Computed values

1. BaPd2O4 in I41/a: r2SCAN meta-GGA formation energy from the elements -1.3 eV atom⁻¹
2. ZnAlBS4 in I-4, (101) surface: r2SCAN meta-GGA (remark: may be polar) surface energy γ 0.6 J m⁻²
3. In2F3 in P2_1/c, No. 14: r2SCAN+rVV10 total magnetic moment per atom 0.0 μ_B/atom
4. Hf2NbAl(110) slab in P4/mmm, No. 123: r2SCAN meta-GGA work function Φ 4.4 eV
5. Sn6Se5 in C2/m, No. 12: G0W0 from HSE06 with spin-orbit coupling signed inversion gap at the G0W0 level (negative when bands are inverted) 0.48 eV, G0W0 class margin 0.48 eV
6. AgFe2V3O12 in P-1, No. 2: r2SCAN+U formation energy from the elements -1.8 eV atom⁻¹
7. CdI2-type SiS2, gap: HSE06, wavelength: 248, period: 100, width: 30, height: 150: an index that was given by hand (remark: with an index that was given by hand) extinction ratio of the wire-grid polariser at a wavelength of 248 nm 22.4 dB, WGP transmittance at 248 nm 29 %, film refractive index at 248 nm 3.54, extinction coefficient κ of the film at a wavelength of 248 nm 0.78
8. Y3GaO6 in Cmc2_1, No. 36, temperature: 300: HSE06 hybrid DFT highest principal lattice thermal conductivity at 300 K from the Peierls–Boltzmann equation with the HSE06 hybrid functional 6.22 W/m-K, κL,avg (300 K, isotopically pure, BTE, HSE06) 4.79 W/m-K, 4ph share of the total scattering rate of heat-carrying phonons at 300 K (HSE06 phonon BTE) 5.8 %, Λ at κ_cum/κL = 0.5 (HSE06 phonon BTE, 300 K) 36.6 nm, lattice thermal conductivity κa at 300 K (Boltzmann transport, HSE06 hybrid functional) 4.64 W/m-K, lattice thermal conductivity κb at 300 K from HSE06 BTE calculations 3.50 W/m-K
9. calcite LuBO3 in R-3c, No. 167: r2SCAN meta-GGA shear elastic modulus 70 GPa, Young's modulus 184 GPa
10. HgTeO4 in P2/c, No. 13: HSE06 hybrid DFT formation energy from the elements -0.7 eV atom⁻¹
11. Ca3Ac2Ge4 in P2_1/c, No. 14: r2SCAN meta-GGA cell volume per atom 28 Å³ per atom
12. Sc3VO6 in Ia-3, No. 206, gap: own, wavelength: 589, thickness: 50: r2SCAN+U calculated energy of the absorption threshold above the fundamental gap 0.06 eV, calculated Kane energy at the minimum direct band gap 0.00 eV, optical constant n at 589 nm 2.20, birefringence at a wavelength of 589 nm 0.000
13. NiPdTe in Pnma, No. 62: r2SCAN+rVV10 formation energy from the elements -0.3 eV atom⁻¹
14. ScVO3 in Ibca, No. 73, temperature: 300: r2SCAN+U (remark: without scattering by spins) r2SCAN+U Boltzmann-transport lattice thermal conductivity κl along the highest-κ direction at 300 K 16.73 W/m-K, average κL at 300 K without isotope scattering (r2SCAN+U, phonon BTE) 16.12 W/m-K, κph,a (300 K, r2SCAN+U BTE) 16.73 W/m-K, b-axis κL at 300 K from the phonon BTE with r2SCAN+U 16.67 W/m-K, r²SCAN+U Boltzmann transport lattice thermal conductivity κ_lat along [001] at 300 K 14.95 W/m-K
15. ZrNb2C3 in Immm, No. 71: linear response in r2SCAN λep 0.75
16. Ba2CaWO6 in I4/m, No. 87: r2SCAN meta-GGA total magnetic moment per atom 0.0 μ_B/atom
17. Tc2Si in I4/mmm: r2SCAN meta-GGA B0 297 GPa
18. Bi3AsSe3 in P2_1/m, No. 11: HSE06 hybrid DFT total magnetic moment per atom 0.0 μ_B/atom
19. HfNbB4 in Immm, No. 71: Eliashberg theory (on r2SCAN's linear response, with PBEsol's spin-orbit correction) Sommerfeld coefficient γ (r2SCAN, SOC-corrected where applicable) 4.80 mJ/(mol K²), anisotropic Eliashberg Tc with the r2SCAN functional (incl. SOC correction, if any) 0.7 K, λep 0.40, Tc (iso. Eliashberg, r2SCAN, incl. any SOC correction) 0.6 K, clean-limit λL (r2SCAN, SOC-corrected where applicable) 35 nm, clean-limit coherence length (r2SCAN, with any SOC correction) 1300 nm
20. Tl2GeSe3 in P-1: HSE06 hybrid DFT calculated electronic band gap 1.8 eV; vs lab value: band gap 1.7 eV (triclinic)
21. beta-NaGaO2(100) slab: r2SCAN meta-GGA surface energy γ 1.1 J m⁻²
22. CuGaTe2 in I-42d, No. 122, temperature: 300: Boltzmann equation in PET-MAD, on a structure that the potential relaxed and DFT didn't coherence (tunnelling) conductivity normalised to total κL at 300 K (BTE, MLIP force constants) 1.13 %, 4ph share of the total scattering rate of heat-carrying phonons at 300 K (phonon BTE with an ML potential) 15.8 %, MLIP-BTE mean free path Λ50 at 50% thermal conductivity accumulation at 300 K 194.2 nm, lattice contribution to the a-axis thermal conductivity at 300 K (MLFF + BTE) 12.12 W/m-K, phononic thermal conductivity κph parallel to the crystallographic b axis at 300 K from the BTE with a machine learning potential (MLP) 12.12 W/m-K, phonon thermal conductivity along the c axis at 300 K from the BTE with an ML potential 12.09 W/m-K; vs lab value: thermal conductivity 0.064 W/(cm K) (chalcopyrite), thermal conductivity 7.4 W/(m K) (300 K)
23. AuBi2 in Pa-3, No. 205: r2SCAN+rVV10, from the Fermi surface average Drude plasma frequency 4.94 eV
24. DyAlO3(121) slab in Pnma, No. 62: r2SCAN meta-GGA surface energy γ 1.7 J m⁻²
25. NdCo2Ge2 in I4/mmm, No. 139: r2SCAN+rVV10, from the optical spectrum plasma frequency ωp of the free electrons 3.49 eV
26. GaAlSb2 in R3m, No. 160: r2SCAN meta-GGA maximum directional lattice thermal conductivity at 300 K from the Boltzmann transport equation with r2SCAN 42.01 W/m-K
27. Ti4NbIn3 in I4/mmm, No. 139: r2SCAN meta-GGA shear elastic modulus 49 GPa, Young's modulus 129 GPa
28. Ti8CN3 in Cmmm, No. 65: r2SCAN meta-GGA B0 211 GPa
29. Y3Ga3Al2SnO14 in P321, No. 150: r2SCAN meta-GGA calculated smallest direct band-gap energy Eg,dir 4.48 eV
30. Y3Au3Sb4 in I-43d: r2SCAN0 calculated electronic band gap 1.7 eV
31. Ti3Fe5P4(112) slab in Pm, No. 6: r2SCAN meta-GGA surface energy γ 1.8 J m⁻²
32. wolframite-type ZnWO4: r2SCAN, harmonic lowest zone-centre optical mode frequency calculated with r2SCAN (negative if imaginary) 87 cm^-1, maximum Γ-point phonon frequency ω_max (r²SCAN, no non-analytic term correction) 901 cm^-1, lowest phonon frequency at cell-doubling wave vectors from r2SCAN (negative values denote imaginary modes) 44 cm^-1, most negative vibrational frequency with the r2SCAN meta-GGA (0 if all frequencies are real) 0 cm^-1, highest r2SCAN phonon frequency 912 cm^-1, average phonon frequency (r2SCAN) 378 cm^-1; vs lab value: highest zone-centre phonon 906 cm⁻¹ (Raman spectroscopy)